With HSE06, we obtain for a (11-20)-oriented surface of trigonal Pt2Al3 (space group P-3m1, no. 164) (8.4 Å film) a calculated band gap of 0.00 eV.

With HISS, we obtain for a (11-20)-oriented surface of rhombohedral Mo2AlC (space group R3m, no. 160) (9.0 Å film) a calculated band gap of 0.00 eV.

Calculations on the (100) surface of BeTl2SiTe4 (space group I-42m) (12.5 Å film) with HISS+SOC yield a calculated band gap of 0.77 eV.

In the lab, bulk Ta2O5 (phase not stated) shows a band gap of 3.9 eV. Calculations on a (001)-oriented surface of B-ditantalum pentoxide (space group C2/c, no. 15) (5.4 Å film) with HSE06 yield a calculated band gap of 4.01 eV.

In the lab, bulk FeGe2 (I4/mcm) shows a band gap of 0 eV (metallic, no gap). With PBEsol, we obtain for a (100)-oriented surface of tetragonal iron digermanide (space group I4/mcm, no. 140) (8.7 Å film) a calculated band gap of 0.00 eV.

With HISS, we obtain for a (100)-oriented surface of tetragonal V8N (space group P42/mnm, no. 136) (4.3 Å film) a calculated band gap of 0.00 eV.

With optB88-vdW, we obtain for monoclinic K2Cd3SnP4 (space group Cm, no. 8) a calculated band gap of 0.00 eV.

Calculations on a (100)-oriented surface of tetragonal BaPdP (space group I41md, no. 109) (6.6 Å film) with HSE06 yield a calculated band gap of 0.00 eV.

Calculations on Hf3VTe8 (space group R-3m) with HSE06+D3(BJ) yield a calculated band gap of 0.00 eV.

With PBEsol, we obtain for a (100)-oriented surface of tetragonal Rh4Pt (space group I4/m, no. 87) (9.0 Å film) a calculated band gap of 0.00 eV.

Calculations on orthorhombic CsRbLiDyBr6 (space group Pmmm, no. 47) with HSE06 (remark: doubtful: the k-points may have missed a band edge, or a crossing of bands) yield a calculated band gap of 3.82 eV.

With HSE06, we obtain for tetragonal In3Al2AsSb4 (space group I-4m2, no. 119) a calculated band gap of 0.71 eV.

Calculations on the (100) surface of CdZn4Se4Te (space group Imm2) (8.2 Å film) with HSE06 yield a calculated band gap of 2.43 eV.

With HSE06, we obtain for trigonal La2Pt3PdSn2 (space group P3m1, no. 156) a calculated band gap of 0.00 eV.

Calculations on Mo3MnRu2 (space group P4/mmm) with PBEsol yield a calculated band gap of 0.00 eV.

Calculations on cubic KRbCd2F6 (space group Fm-3m, no. 225) with PBEsol yield a calculated band gap of 2.98 eV.